First-principles data

Calculations on TaMoB2 in Amm2 with r²SCANh yield a formation energy of -0.74 eV per atom.

With r²SCAN+rVV10, we obtain for GaAsBr in P-3m1 a formation energy of -0.56 eV per atom.

With r²SCAN+rVV10, we obtain for Lu3ScS2Cl4 in P3m1 a formation energy of -2.24 eV per atom.

With DFT-PBE, we obtain for Li4Si in I4/mmm a formation energy of 0.02 eV per atom.

With r²SCAN+rVV10, we obtain for BaTe6 in P4/mmm a formation energy of -0.40 eV per atom.

With DFT-r2SCAN, we obtain for YbAg8 in I41/amd a formation energy of -0.05 eV per atom.

With r²SCAN+D4, we obtain for AlGeTe3 in P-1 a formation energy of -0.20 eV per atom.

With DFT (LDA), we obtain for vulcanite (CuTe) a formation energy of -0.04 eV per atom. As measured, it has a formation enthalpy of -23.5 kJ/mol, or -0.122 eV per atom (give or take 0.016, at 298 K, from the electromotive force of cells).

With DFT-r2SCAN, we obtain for Mg2InS2Br3 in C2/m a formation energy of -1.38 eV per atom.

Calculations on CsRh2In9 in P6/mmm with DFT-r2SCAN yield a formation energy of -0.38 eV per atom.

With r²SCAN+rVV10, we obtain for HgTe2O5 in P21 a formation energy of -0.90 eV per atom.

With DFT-r2SCAN, we obtain for MgPtRh2O6 in Cmmm a formation energy of -1.24 eV per atom.